Calculated properties

compound & space group & system & method & remark & result & expt. \\
\hline
Sc₂CsP₂ & I4/mmm, no. 139 & - & MACE-MPA-0 (machine-learned potential) & doubtful: it relaxed to a cell whose proportions differ from the given one's by over 8% & arithmetic mean of the Voigt and Reuss shear moduli 12.99 GPa; aggregate Young's modulus Y (VRH) 33.85 GPa; C11 53.92 GPa; C12 29.96 GPa; C13 15.11 GPa; C33 38.71 GPa & - \\
VAlS₄ & I4̄, no. 82 & - & PET-OMat-S (machine-learned potential) & - & min. optical phonon freq. at Γ (imag. as negative) 80.25 1/cm & - \\
InBAsP & Pmm2, no. 25 & - & DFT-LDA & doubtful: it includes the strain energy of another functional's geometry & formation energy per atom 0.14 eV/atom & - \\
Mg3Y2As4 & P-43m & - & RPBE & - & effective mass of electrons 0.46 mₑ & - \\
FeRhAsBi & P3m1, no. 156 & - & PET-OMat-S (machine-learned potential) & not the ground state & C44 40.20 GPa; VRH Poisson's ratio 0.317; aggregate compressional wave velocity V_P 3.347 km/s; polycrystalline transverse sound velocity 1.732 km/s; Debye temperature from elastic constants 217.5 K & - \\
SiC & P6̄m2, no. 187 & - & non-SCC DFTB (tight binding) & - & volume per atom 11.6 Å3/atom & SiC (24-layer polytype, R3m): volume = 10.37 Å³/atom (diffraction) \\
ZrHf₃N₄ & Pm3̄m, no. 221 & - & LAK & - & theoretical band-gap energy 0.00 eV & - \\
ZrSiO₄ & F4̄3m, no. 216 & - & DFT (PBEsol) & - & low-frequency dielectric constant 4.2 & ZrSiO4 (zircon, I41/amd): static permittivity = 12 (ceramic, approximate value) \\
alpha-Cr₂O₃ & - & (101̄0) biaxial strain, ε = +2% & rigid-ion Morse (force field) & - & total energy per atom referenced to zero strain 9.556 meV/atom; mean in-plane normal stress in the tension-positive convention 7.708 GPa & - \\
zinc-blende SiGe & F4̄3m, no. 216 & - & DFT (r2SCAN) & - & formation energy per atom 0.02 eV/atom & - \\
Cd₂SSe & P6̄m2, no. 187 & (0001) biaxial strain, ε = +1.2% & PBEsol+D3(BJ) & - & theoretical band-gap energy 0.29 eV & - \\
Ti₂BiLiO₆ & R3, no. 146 & (0001) biaxial strain, ε = +1% & DFT (PBEsol) & - & theoretical band-gap energy 2.73 eV & - \\
HgMg₃Te₄ & R3m, no. 160 & - & DFT (PBE) & - & theoretical direct gap E_g,dir 0.673 eV & - \\
Ti₈Si₅Ge₃ & C2/m, no. 12 & (100) biaxial strain, ε = -3% & optB88-vdW & - & total energy per atom referenced to zero strain 19.25 meV/atom; mean in-plane normal stress in the tension-positive convention -6.655 GPa & - \\
SnMgSSe & P6̄m2, no. 187 & pressurized to 4.5 GPa & rev-vdW-DF2 & - & dilatation ΔV/V -14.35 % & - \\
CuPtOSe & R3m, no. 160 & - & DFT (PBEsol) & - & near-Fermi-level density of states (DOS, window half-width ≈ 0.2 eV) 0.640 states/eV per atom; mean carrier speed at the Fermi energy 3.797 10⁵ m/s & - \\
Hg₂CdSe₃ & P3m1, no. 156 & - & DFT (r2SCAN) & without LO-TO splitting & ω_max(Γ) 183 1/cm & - \\
SnSiGeC & R3m & - & PW91 & - & formation energy per atom 0.37 eV/atom & - \\
In₅PAs₄ & I4̄m2, no. 119 & - & GFN1-xTB (tight binding) & - & volume per atom 27.8 Å3/atom & - \\
HfVN2 & P4/mmm & -2.4% uniaxial strain along [100] & DFT-LDA & not the ground state & near-Fermi-level density of states (DOS, window half-width ≈ 0.2 eV) 0.781 states/eV per atom; mean carrier speed at the Fermi energy 4.198 10⁵ m/s; spin polarization around the Fermi energy 5.31 %; largest on-site spin moment 0.118 μ_B & - \\
SnSi11 & Cm & at 4 GPa & DFT (r2SCAN) & - & unit-cell parameter a 10.69 Å; b-axis lattice constant 3.832 Å; unit-cell parameter c 12.83 Å; D_calc 2.702 g/cc; nearest-neighbor distance averaged over all atoms 2.322 Å; shortest Sn nearest-neighbour distance 2.490 Å & - \\
LiGaSSe & - & sheet & DFT (PBEsol) & - & near-Fermi-level density of states (DOS, window half-width ≈ 0.2 eV) 1.101 states/eV per atom & - \\
Sn2Si5Ge7 & Imm2 & Imm2 order with 29% unlike pairs & PET-OMAD-S (machine-learned potential) & - & formation energy per atom 0.04 eV/atom & - \\
Zn8S7Se & P3m1 & +3% uniaxial strain along [0001], other dimensions held & DFT (PBE) & - & theoretical direct gap E_g,dir 1.582 eV & - \\
FeCo3 & Cmmm & +0.75% uniaxial strain along [001] & DFT (PBEsol) & - & near-Fermi-level density of states (DOS, window half-width ≈ 0.2 eV) 1.058 states/eV per atom; mean carrier speed at the Fermi energy 2.929 10⁵ m/s; spin polarization around the Fermi energy -57.48 %; largest on-site spin moment 2.446 μ_B; total energy per atom referenced to zero strain 0.401 meV/atom; stress along the uniaxial loading direction (positive for tension) 1.969 GPa & - \\
Al4Se3S & P3m1 & - & r²SCAN+D3(BJ) & - & theoretical band-gap energy 1.52 eV & - \\
TaSc & P4/mmm, no. 123 & - & DFT (PBE) & - & D_calc 9.265 g/cc; nearest-neighbor distance averaged over all atoms 2.902 Å; unit-cell parameter a 2.902 Å; unit-cell parameter c 4.809 Å; mean distance between the scandium site and the 12 closest atoms 3.074 Å & - \\
RuCu2Al & P4/mmm & - & MACE-MPA-0 (machine-learned potential) & - & min. optical phonon freq. at Γ (imag. as negative) 150.2 1/cm & - \\
Nb₂VTaO₁₀ & Cm, no. 8 & pressurized to 10 GPa & vdW-DF-cx & - & hole effective mass (harmonic mean over directions) 1.814 mₑ & - \\
Sn₂Si₄C₃Ge₃ & P3m1, no. 156 & pressurized to 2 GPa & rev-vdW-DF2 & - & volume per atom 16.2 Å3/atom & - \\
Si₅Ge₃ & P4̄3m, no. 215 & - & DFT (PBEsol) & - & unit-cell parameter a 5.512 Å; D_calc 3.552 g/cc; nearest-neighbor distance averaged over all atoms 2.375 Å & - \\
MnNiCo₂ & I4/mmm, no. 139 & - & DFT (PBE) & - & volume per atom 11.4 Å3/atom & - \\